Computed values

| crystal | space group | experimental value | theory | remark | result |
|---|---|---|---|---|---|
| perovskite EuMnO3 | - | a = 5.866, b = 7.448, c = 5.34 Å (diffraction, on the paper's own axes) | DFT (PBE) | - | a-axis lattice constant 5.462 Å; lattice parameter b 7.672 Å; lattice constant c 5.425 Å |
| thenardite-type Cd2SiO4 | - | - | rev-vdW-DF2 | - | elastic stiffness c33 265 GPa; elastic stiffness c44 21.3 GPa; elastic stiffness c66 39.1 GPa |
| DyCuGe | P63mc | - | rev-vdW-DF2 | - | longitudinal elastic wave velocity 4.41 km s⁻¹; shear-wave speed 2.57 km s⁻¹; Debye temperature θD 318 K |
| o-LuFeO3 | - | a = 5.215, b = 5.554, c = 7.564 Å (orthorhombic perovskite, Pbnm setting, powder XRD, on the paper's own axes) | DFT (PBE) | - | a-axis lattice constant 5.613 Å; lattice parameter b 7.633 Å; lattice constant c 5.222 Å |
| Ti2SnC MAX phase | P63/mmc | shear modulus 83.9 GPa, Young's modulus 207.4 GPa, Poisson's ratio 0.24 | rev-vdW-DF2 | - | rigidity modulus μ of the isotropic aggregate 96.6 GPa; orientation-averaged Young's modulus 236 GPa; isotropic transverse contraction ratio 0.224; elastic stiffness c11 270 GPa; elastic stiffness c12 85.3 GPa; elastic stiffness c13 76.2 GPa |
| skutterudite IrAs3 | - | a = 8.467 Å (skutterudite, 298 K) | PBE+D3 | - | a-axis lattice constant 8.499 Å |
| half-Heusler DyNiSb | - | - | r²SCAN0 | - | enthalpy of formation -1.11 eV per atom |
| Mo2BC | Cmcm | - | PBE+D3 | - | average volume per atom 10.2 A^3/atom |
| Fe2P-type Pd2Si | - | formation enthalpy -240 kJ/mol (298 K) | PBE+D3 | - | enthalpy of formation -0.75 eV per atom |
| rhombohedral Sb | R-3m | a = 4.299, c = 11.251 Å (A7, 293 K) | PBE0 | - | a-axis lattice constant 4.308 Å; lattice constant c 11.713 Å |
| double perovskite Ba2EuSbO6 | - | - | r²SCAN+rVV10 | - | net spin moment 0.60 μB per atom |
| Li2ZnGe | F-43m | a = 6.114 Å (diffraction) | revPBE | - | a-axis lattice constant 6.236 Å |
| K3Nb2AsSe11 | Cc | - | PBE0 | - | calculated energy band gap 2.70 eV |
| RbOs2O6 | Fd-3m | a = 10.114 Å (β-pyrochlore) | BEEF-vdW | - | a-axis lattice constant 10.244 Å |
| pyrite FeS2 | - | bulk modulus 147 GPa (pyrite, single crystal, 298 K, derived from single-crystal elastic constants) | BLYP | - | K0 125 GPa |
| scheelite LiGdF4 | - | - | PBE+D3 | in its own antiferromagnetic order | net spin moment 0.00 μB per atom |